HSE06+BSE predicts that a 2D sheet of triclinic GaSe$_2$ (gallium selenide) (P-1, No. 2) (1 monolayer) has a binding energy of the lowest Q = 0 exciton of 0.908 eV and an optical gap (lowest bright exciton) of 0.968 eV.
HSE06+BSE predicts that rhombohedral tricalcium tungstate (R-3, No. 148) has a binding energy of the lowest Q = 0 exciton of 1.456 eV, an optical gap (lowest bright exciton) of 4.053 eV and a BSE refractive index at 589 nm of 2.064.
As measured, ScBO3 (R-3c) has a refractive index of 1.872 (at 589 nm, greatest principal value, handbook value in mineralogists' notation). HSE06+BSE predicts that calcite-type scandium orthoborate has a binding energy of the lowest Q = 0 exciton of 0.849 eV, an optical gap (lowest bright exciton) of 5.470 eV and a BSE refractive index at 589 nm of 1.982.
HSE06+BSE predicts that a 2D sheet of rhombohedral ZrTiSnS$_6$ (zirconium titanium tin sulfide) (R3, No. 146) (1 monolayer) has a binding energy of the lowest Q = 0 exciton of 0.580 eV and an optical gap (lowest bright exciton) of 1.185 eV.
HSE06+BSE gives orthorhombic MgCs$_2$BrCl$_3$ (Immm, No. 71) a binding energy of the lowest Q = 0 exciton of 0.888 eV, an optical gap (lowest bright exciton) of 5.006 eV and a BSE refractive index at 589 nm of 1.818.
HSE06+BSE predicts that monoclinic Ca$_3$NbVO$_8$ (calcium niobium vanadium oxide) (Cm, No. 8) has a binding energy of the lowest Q = 0 exciton of 1.989 eV, an optical gap (lowest bright exciton) of 3.622 eV and a BSE refractive index at 589 nm of 2.008.
As measured, ZrO2 (phase not stated) has a refractive index of 2.1 (at 633 nm). HSE06+BSE gives monoclinic zirconium(IV) oxide (C2/m, No. 12) a binding energy of the lowest Q = 0 exciton of 0.957 eV, an optical gap (lowest bright exciton) of 5.358 eV and a BSE refractive index at 589 nm of 2.070.
HSE06+BSE predicts that rhombohedral Ga$_2$CaAs$_2$O$_7$ (R32, No. 155) has a binding energy of the lowest Q = 0 exciton of 1.086 eV, an optical gap (lowest bright exciton) of 4.365 eV and a BSE refractive index at 589 nm of 1.918.
HSE06+BSE predicts that a sheet of HgBr2 (P-3m1) (1 layer) has a binding energy of the lowest Q = 0 exciton of 1.176 eV and an optical gap (lowest bright exciton) of 2.508 eV.